- BeGePAs [Cc], Sb substituting for P, 1 in 8: rev-vdW-DF2 computed largest energy gap near the Fermi level 0.591 eV, computed energy gap between occupied and unoccupied states 0.591 eV
- thallium aluminum molybdate (TlAlMo2O8) [P-3m1]: r2SCAN0 computed largest energy gap near the Fermi level 6.248 eV, computed energy gap between occupied and unoccupied states 6.248 eV
- wurtz-kesterite Li2ZnGeSe4, Na_Li center (site 1 of 2), 1/8 substitution: DD-r2SCANH computed largest energy gap near the Fermi level 3.459 eV, computed energy gap between occupied and unoccupied states 3.459 eV; vs expt.: undoped Li2ZnGeSe4 (monoclinic, Pc): band gap = 2.5 eV (approximate value)
- Ga2AlPSb2 [P1], neutral Al_Ga center (site 3 of 4), supercell of 36 atoms: vdW-DF-cx computed largest energy gap near the Fermi level 0.366 eV, computed energy gap between occupied and unoccupied states 0.366 eV
- CsRb2Ag3As2 [R-3m], neutral V_Rb center, supercell of 32 atoms: LDA computed largest energy gap near the Fermi level 1.235 eV, computed energy gap between occupied and unoccupied states 0.000 eV
- MgVO3 [Cmcm]: HLE16 computed largest energy gap near the Fermi level 1.459 eV, computed energy gap between occupied and unoccupied states 1.366 eV
- Ba2MgB2O6 [R-3m]: HSE06@PBE computed largest energy gap near the Fermi level 6.793 eV, computed energy gap between occupied and unoccupied states 6.793 eV
- Cd3ZnSe2Te2 [Amm2], neutral Zn-on-Te antisite, 32-atom cell: HISS computed largest energy gap near the Fermi level 1.363 eV, computed energy gap between occupied and unoccupied states 1.363 eV
- silicon(IV) oxide (SiO2) [C2/c]: DD-RSH-CAM computed largest energy gap near the Fermi level 10.93 eV, computed energy gap between occupied and unoccupied states 10.93 eV; vs expt.: SiO2 (quartz, P3121): band gap = 9.0 eV (approximate)
- cubic scandium sesquioxide [Ia-3]: M05 computed largest energy gap near the Fermi level 6.648 eV, computed energy gap between occupied and unoccupied states 6.648 eV; vs expt.: band gap = 6.0 eV (approximate)
- YScIn2N4 [C2/m], Lu_Sc center, 1/4 substitution: DD-r2SCANH computed largest energy gap near the Fermi level 2.295 eV, computed energy gap between occupied and unoccupied states 2.295 eV
- CaY2Se4 [P2/m]: HSE06 computed largest energy gap near the Fermi level 1.995 eV, computed energy gap between occupied and unoccupied states 1.995 eV
- KPtO6I [P312]: HSE06 computed largest energy gap near the Fermi level 3.994 eV, computed energy gap between occupied and unoccupied states 3.994 eV
- Cs3ClBr2 [P-3m1], neutral Br_Cl center, supercell of 24 atoms: evGW0@r2SCAN computed largest energy gap near the Fermi level 7.326 eV, computed energy gap between occupied and unoccupied states 7.326 eV
- Pb2SnS2Se [P1], neutral Sn_Se center (next to 3 Pb and 3 Sn), supercell of 36 atoms: HSE06 computed largest energy gap near the Fermi level 0.597 eV, computed energy gap between occupied and unoccupied states 0.597 eV
- HfTiO4 [Pnc2], neutral Ti vacancy, 24-atom cell: HSE06 computed largest energy gap near the Fermi level 1.918 eV, computed energy gap between occupied and unoccupied states 1.918 eV, M_tot per cell 4 μ_B, maximum atom-resolved spin moment 0.803 μ_B; vs expt.: HfTiO4 (orthorhombic, Pbcn): optical gap = 3.42 eV (film, as deposited, indirect allowed transition, XPS Hf:Ti 0.48:0.52, optical absorption)
- Mg2SnSiN4 [P21], As_N center (site 4 of 4), 1/16 substitution: HLE17 computed largest energy gap near the Fermi level 1.893 eV, computed energy gap between occupied and unoccupied states 1.893 eV
- Ba2CuF6 [Cmce], neutral V_Cu center, supercell of 36 atoms: BLYP computed largest energy gap near the Fermi level 4.760 eV, computed energy gap between occupied and unoccupied states 0.000 eV
- chalcopyrite copper thiogallate [I-42d], In_Ga center, 1/8 substitution: HSE06 computed largest energy gap near the Fermi level 2.043 eV, computed energy gap between occupied and unoccupied states 2.043 eV; vs expt.: undoped CuGaS2 (chalcopyrite, I-42d): band gap = 2.38 eV (298 K)
- cadmium silicon diphosphide chalcopyrite, Mo_Cd center, 1/10 substitution: HISS computed largest energy gap near the Fermi level 1.633 eV, computed energy gap between occupied and unoccupied states 1.633 eV; vs expt.: undoped CdSiP2 (I-42d): band gap = 2.2 eV
- MgCN2 [P63/mmc], B substituting for C, 25% B: r²SCAN (remark: doubtful: the moment doesn't fit the electron count, so bands are partly filled on this k-mesh) computed largest energy gap near the Fermi level 3.412 eV, computed energy gap between occupied and unoccupied states 0.000 eV
- copper aluminum selenide (CuAlSe2) [P42/m]: HSE06 computed largest energy gap near the Fermi level 3.631 eV, computed energy gap between occupied and unoccupied states 3.631 eV; vs expt.: CuAlSe2 (I-42d): band gap = 2.7 eV
- Mg5CrSi6O18 [Imm2], close pair: r²SCAN computed largest energy gap near the Fermi level 1.195 eV, computed energy gap between occupied and unoccupied states 1.195 eV
- Ag2HgSiS4 [Pmn21], Au_Hg center, 1/4 substitution: HSE06 computed largest energy gap near the Fermi level 1.725 eV, computed energy gap between occupied and unoccupied states 0.000 eV
- Ga5AlN3Sb3 [Cm], neutral Al-on-Sb antisite (site 2 of 2), 36-atom cell: HSE12 (remark: doubtful: the k-mesh, or the interpolation on it, may be too coarse) computed largest energy gap near the Fermi level 1.004 eV, computed energy gap between occupied and unoccupied states 1.004 eV
- ordered In0.625Al0.375N [Pm], neutral V_In center (site 2 of 4), supercell of 32 atoms: HISS computed largest energy gap near the Fermi level 1.906 eV, computed energy gap between occupied and unoccupied states 1.906 eV, M_tot per cell 3 μ_B, maximum atom-resolved spin moment 0.697 μ_B
- LiScTi2O6 [R3], neutral Li_Sc center, supercell of 40 atoms: GW (G0W0@r2SCAN) computed largest energy gap near the Fermi level 3.594 eV, computed energy gap between occupied and unoccupied states 0.804 eV
- GaBP2 [P3m1]: HSE06 computed largest energy gap near the Fermi level 0.969 eV, computed energy gap between occupied and unoccupied states 0.969 eV
- Mg2HgZnS4 [P3m1], Cd_Hg center, 1/4 substitution: PBEsol+D3(BJ) computed largest energy gap near the Fermi level 1.422 eV, computed energy gap between occupied and unoccupied states 1.422 eV
- LaCrP2O8 [P-3], neutral P vacancy, 36-atom cell: HSE06 computed largest energy gap near the Fermi level 1.209 eV, computed energy gap between occupied and unoccupied states 0.759 eV, M_tot per cell 4 μ_B, maximum atom-resolved spin moment 1.390 μ_B
- K2SiP2 [Ibam]: revTPSS computed largest energy gap near the Fermi level 1.384 eV, computed energy gap between occupied and unoccupied states 1.384 eV
- ScSbSeTe2 [P1], neutral Te-on-Sb antisite (site 2 of 3), 30-atom cell: r2SCAN+rVV10 computed largest energy gap near the Fermi level 0.538 eV, computed energy gap between occupied and unoccupied states 0.000 eV